Computed values

When BaSrNi4 (Immm) is calculated with DFT-r2SCAN, the E_f is 0.11 eV/atom.
We ran DFT-r2SCAN on Hf2TiZr6Ag3 (Cmmm) (+1.5% biaxial strain in the (001) plane) and found that its a is 4.521 Å, its b-axis lattice constant is 13.58 Å, its cell length c is 8.275 Å, its mass per unit volume is 8.339 g/cm³, its avg. NN distance rNN is 3.039 Å and its min. Ti–1NN distance is 3.085 Å.
When GeSi4Sn (I-4m2) (strained +3.6% in shear between [110] and [001]) is calculated with DFT-r2SCAN (remark: without LO-TO splitting), the highest optical phonon frequency at Γ is 469 cm-1.
We ran PET-OMAD-S (machine-learned potential) on GaNb2Sb3 (P-4m2) and found that its lowest zone-center optical phonon frequency (negative if imaginary) is 94.77 cm-1.
When orthorhombic AgCNS (Pnnm) is calculated with DFT (LDA), the calculated bandgap energy is 2.10 eV. Measurements on AgCNS (C2/c) find a band gap of 3.4 eV (powder, nanostructure, diffuse reflectance).
We ran DFT-r2SCAN on ordered CdSe0.5Te0.5 (R-3m) and found that its mean atomic volume is 25.5 A^3/atom.
When Al2GaP3 (R3) is calculated with GFN1-xTB (tight binding), the mean atomic volume is 21.7 A^3/atom.
We ran DFT-PBEsol on Ga7P4N3 (R3m) and found that its lowest zone-center optical phonon frequency (negative if imaginary) is 46.18 cm-1.
When CaGa3LiRu (R3m) (+0.75% biaxial strain parallel to (0001)) is calculated with DFT-PBEsol, the DOS near EF (about ±0.2 eV) is 0.626 states/eV per atom, the E_strain is 0.889 meV per atom and the mean in-plane stress (negative in compression) is 1.061 GPa.
We ran DFT-PBEsol on LiIn3As2Te2 (P-4m2) (remark: without LO-TO splitting) and found that its highest optical phonon frequency at Γ is 336 cm-1.
When MoTa3 (Immm) is calculated with EAM (force field), the lowest zone-center optical phonon frequency (negative if imaginary) is 92.51 cm-1.
When Ag2Au2Ca (I4/mmm) is calculated with DFT-r2SCAN, the DOS near EF (about ±0.2 eV) is 0.339 states/eV per atom, the directionally averaged bare plasma frequency is 5.874 eV, the bare in-plane plasma frequency ωp,ab is 4.697 eV, the free-carrier plasma energy in the c direction is 7.707 eV, the direction-averaged resistivity scaling figure of merit (ρ0λ) is 14.10 10⁻¹⁶ Ω m² and the basal-plane ρλ is 22.51 10⁻¹⁶ Ω m².
When titanium nitride (-2.4% biaxial strain parallel to (111)) is calculated with GFN1-xTB (tight binding), the mean atomic volume is 8.9 A^3/atom. In the lab, unstrained TiN (Fm-3m) shows a volume of 9.51 Å³/atom (diffraction).
We ran EAM (force field) on Mo5Ta (Cmmm) (at a pressure of 5 GPa) (remark: without LO-TO splitting) and found that its highest optical phonon frequency at Γ is 281 cm-1.
We ran DFT-r2SCAN on Cu3S4Sb (P-43m) (-1.2% [111] uniaxial strain) and found that its a is 5.365 Å, its mass per unit volume is 4.740 g/cm³, its avg. NN distance rNN is 2.302 Å, its min. Cu–1NN distance is 2.281 Å, its distance from Cu to its farthest first-shell neighbor is 2.286 Å and its ⟨ε⊥⟩ is 0.363 %. Experimentally, unstrained Cu3S4Sb (famatinite, I-42m) has a density of 4.52 g/cm³.
We ran DFT-PBEsol on Be2CdSSe2 (Cmc21) and found that its lowest zone-center optical phonon frequency (negative if imaginary) is 60.51 cm-1, its average high-frequency dielectric constant is 6.371 and its zero-frequency electronic refractive index (directional average) is 2.524.
When BaSrAuZn (R3m) is calculated with DFT-r2SCAN, the E_f is -0.49 eV/atom.
We ran HSE12s+SOC on CuGaLaNi (R3m) and found that its mean atomic volume is 19.2 A^3/atom.
When CsI2 (C2/m) (+1% biaxial strain in the (100) plane) is calculated with DFT-PBEsol, the E_strain is 0.425 meV per atom and the mean in-plane stress (negative in compression) is 0.127 GPa.
When Ti3Co2Ir3 (P-62m) (-3.6% uniaxial strain along [0001]) is calculated with DFT-HSE06 (remark: without LO-TO splitting), the highest optical phonon frequency at Γ is 288 cm-1.
We ran HISS on AuNi2Zn3 (P4/mmm) and found that its lowest zone-center optical phonon frequency (negative if imaginary) is 57.54 cm-1.
We ran PET-OMAD-S (machine-learned potential) on Pd5Pt3 (R-3m) and found that its incompressibility is 232 GPa.
We ran DFT-PBEsol on Sc2CuAgSe4 (Cm) (at 6 GPa) and found that its calculated bandgap energy is 0.48 eV.
When CoF6Pt (R-3) (-0.8% biaxial strain parallel to (10-10)) is calculated with DFT-HSE06 (remark: without LO-TO splitting), the highest optical phonon frequency at Γ is 631 cm-1.
When NiFe5 (P2/m) is calculated with BEEF-vdW, the calculated bandgap energy is 0.00 eV.
When 2H-tin disulfide is calculated with PET-MAD-S 1.6+D3(BJ) (machine-learned potential), the mean atomic volume is 22.9 A^3/atom.
We ran DFT-r2SCAN on BiIn2Ni4SbTi4 (I-4) (-1.5% biaxial strain parallel to (001)) and found that its mean atomic volume is 17.1 A^3/atom.
When Pd7Te (Fm-3m) is calculated with optB88-vdW, the E_f is -0.10 eV/atom.
We ran PET-OMat-S (machine-learned potential) on Al4CuRh3 (Im-3m) and found that its incompressibility is 169 GPa.
When O8PbRb2Se2 (R-3m) is calculated with mBJ, the me* is 0.68 mₑ.
We ran MACE-MPA-0 (machine-learned potential) on Bi2InS3Sc6 (C2/m) (in the unit cell of Sc6InGa2S3) (remark: without LO-TO splitting) and found that its highest optical phonon frequency at Γ is 358 cm-1.
We ran DFT-r2SCAN on Ir2SiSnSr2 (P4mm) and found that its calculated bandgap energy is 0.00 eV.